We ran RPBE on orthorhombic VCoSi (space group Pnma) and found that its DOS near EF (about ±0.4 eV) is 0.798 states/eV per atom.

When orthorhombic Li₂VSe₂ (space group I222) is calculated with DFT (PBE), the DOS near EF (about ±0.4 eV) is 0.410 states/eV per atom, the spin polarization near EF is 50.13 % and the maximum local spin moment is 1.915 μB.

When Zr6CN5 (space group C2/m) is calculated with DFT (PBE), the DOS near EF (about ±0.4 eV) is 0.282 states/eV per atom.

When orthorhombic Ti₃VGe₄Si₄ (space group Imm2) (constrained to the VMo₃Ge₄Si₄ lattice) is calculated with DFT (PBE), the DOS near EF (about ±0.4 eV) is 0.670 states/eV per atom.

When VSi2C3 (space group P3m1) (on the lattice of MoSi2C3) is calculated with DFT (PBEsol) (remark: doubtful: the average over energy may be far from the value at the Fermi level itself, and can even change the other way), the DOS near EF (about ±0.4 eV) is 0.295 states/eV per atom.

We ran GFN1-xTB (tight binding) on rhombohedral SbB₅N₆ (space group R32) and found that its DOS near EF (about ±0.4 eV) is 0.397 states/eV per atom.

We ran r2SCAN meta-GGA on orthorhombic iron digermanide (space group Fmmm) and found that its DOS near EF (about ±0.4 eV) is 0.307 states/eV per atom and its maximum local spin moment is 1.862 μB. When FeGe2 (I4/mcm) is measured, the ordered moment is 1.2 μB (for Fe).

When monoclinic ZrTaNb₅N₇ (space group Cm) is calculated with DFT (PBEsol), the DOS near EF (about ±0.4 eV) is 0.368 states/eV per atom.

When FeN (space group I4/mmm) is calculated with PW91, the DOS near EF (about ±0.4 eV) is 1.124 states/eV per atom and the maximum local spin moment is 1.972 μB.

When rhombohedral SbB₂N₃ (space group R32) (constrained to the AlB₂N₃ lattice) is calculated with DFT-LDA, the DOS near EF (about ±0.4 eV) is 0.080 states/eV per atom.

We ran r²SCAN+rVV10 on RuCoNiPdSi8 (space group R3m) and found that its DOS near EF (about ±0.4 eV) is 0.257 states/eV per atom.

When W2TiMoO8 (space group Cm) is calculated with DFT (PBEsol), the DOS near EF (about ±0.4 eV) is 0.282 states/eV per atom.

When monoclinic NbMo₃Te₈ (space group Pm) is calculated with optB88-vdW, the DOS near EF (about ±0.4 eV) is 0.348 states/eV per atom.

We ran DFT (PBEsol) on monoclinic Nb₃WNi₄Si₄ (space group Pm) ((001) biaxial strain, ε = -2.4%) and found that its DOS near EF (about ±0.4 eV) is 0.580 states/eV per atom, its energy difference ΔE with respect to the unstrained lattice is 19.16 meV/atom and its mean biaxial stress (tension positive) is -9.757 GPa.

We ran DFT (PBEsol) on orthorhombic VRuNb₂O₈ (space group Immm) ((001) biaxial strain, ε = +2%) (remark: doubtful) and found that its DOS near EF (about ±0.4 eV) is 0.527 states/eV per atom, its spin polarization near EF is 61.24 %, its maximum local spin moment is 1.228 μB, its energy difference ΔE with respect to the unstrained lattice is 14.81 meV/atom and its mean biaxial stress (tension positive) is 10.84 GPa.

When LiAlTaP3 (space group Ama2) is calculated with r2SCAN meta-GGA, the DOS near EF (about ±0.4 eV) is 0.258 states/eV per atom.

We ran DFT (PBEsol) on rhombohedral Li₈VO₆ (space group R3̄) ((0001) biaxial strain, ε = +1.5%) (remark: doubtful: the average over energy may be far from the value at the Fermi level itself, and can even change the other way) and found that its DOS near EF (about ±0.4 eV) is 0.242 states/eV per atom.

We ran DFT (PBE) on orthorhombic TiNbCo₄ (space group Pmma) and found that its DOS near EF (about ±0.4 eV) is 1.450 states/eV per atom, its spin polarization near EF is -5.97 % and its maximum local spin moment is 0.222 μB.

When trigonal Mo₃CrN₄ (space group P3̄m1) is calculated with DFT (PBEsol), the DOS near EF (about ±0.4 eV) is 0.572 states/eV per atom.

When Sn4SSe7 (space group P3m1) is calculated with DFT (PBEsol), the DOS near EF (about ±0.4 eV) is 0.393 states/eV per atom.

When orthorhombic Hf₂ZrNbO₈ (space group Amm2) (shear strain of +3% between the [001] and [010] directions) is calculated with r2SCAN meta-GGA (remark: doubtful), the DOS near EF (about ±0.4 eV) is 0.301 states/eV per atom.

We ran r2SCAN meta-GGA on rhombohedral NbWAl₁₀ (space group R3̄) and found that its DOS near EF (about ±0.4 eV) is 0.197 states/eV per atom.

We ran DFT (PBE) on orthorhombic WCr₃O₈ (space group Cmmm) ((001) biaxial strain, ε = -0.8%) and found that its DOS near EF (about ±0.4 eV) is 0.243 states/eV per atom, its spin polarization near EF is 82.42 % and its maximum local spin moment is 2.695 μB.

When rhombohedral Ta₂Mo₄Co₇ (space group R3m) is calculated with r2SCAN meta-GGA, the DOS near EF (about ±0.4 eV) is 0.996 states/eV per atom, the spin polarization near EF is -21.85 % and the maximum local spin moment is 1.884 μB.

When Sr3LaTaAl3O12 (space group Amm2) (-0.8% uniaxial strain along [100]) is calculated with DFT (PBEsol), the DOS near EF (about ±0.4 eV) is 0.252 states/eV per atom, the energy difference ΔE with respect to the unstrained lattice is 0.641 meV/atom and the axial stress under uniaxial loading (tensile positive) is -2.170 GPa.

When monoclinic Ni₅Ge₃ (space group C2/c) ((100) biaxial strain, ε = -2%) is calculated with optB86b-vdW, the DOS near EF (about ±0.4 eV) is 0.516 states/eV per atom.

When hexagonal CaMg₄Sc (space group P6̄m2) (constrained to the CaMg₄Yb lattice) is calculated with DFT (PBEsol) (remark: doubtful), the DOS near EF (about ±0.4 eV) is 0.982 states/eV per atom.

When monoclinic TiNb₂N₃ (space group C2/m) (chemically ordered, C2/m) is calculated with PW91, the DOS near EF (about ±0.4 eV) is 0.447 states/eV per atom.

When ZrTiN2 (space group C2/m) is calculated with DFT (PBE), the DOS near EF (about ±0.4 eV) is 0.422 states/eV per atom.

When orthorhombic NbMo₃S₈ (space group Imm2) ((001) biaxial strain, ε = -1%) is calculated with PBE+D3(BJ) (remark: doubtful), the DOS near EF (about ±0.4 eV) is 0.240 states/eV per atom.

We ran DFT (PBEsol) on trigonal Pb₃P₂As₄I₄ (space group P3m1) (constrained to the Ba₃P₂As₄I₄ lattice) (remark: doubtful: the average over energy may be far from the value at the Fermi level itself, and can even change the other way) and found that its DOS near EF (about ±0.4 eV) is 0.585 states/eV per atom.

When Zr2WVO8 (space group Cmmm) (-1.5% biaxial strain in the (001) plane) is calculated with DFT (PBEsol), the DOS near EF (about ±0.4 eV) is 0.441 states/eV per atom, the spin polarization near EF is 79.76 %, the maximum local spin moment is 1.590 μB, the energy difference ΔE with respect to the unstrained lattice is 3.452 meV/atom and the mean biaxial stress (tension positive) is -3.101 GPa.